Calculated properties

Fe9Si3O16 (R3m) was studied in r²SCAN, where its largest local moment equals 3.59 Bohr magnetons, its spontaneous magnetization equals 1.17 T and its energy by which FM order is favored over the best competing order equals -82 meV per magnetic atom.
ZnP2S6 (I-42d) was studied in TASK, where its calculated E_gap equals 3.34 eV.
Within r²SCAN, Cu₂MnAl Heusler alloy is found to have an incompressibility of 131 GPa. When it is measured, the bulk modulus is 109.9 GPa (300 K, from the elastic constants measured by Michelutti et al.).
Within r²SCAN, tetragonal Mg4 Na1 (I4/m) is found to have a formation energy of 0.09 eV/atom.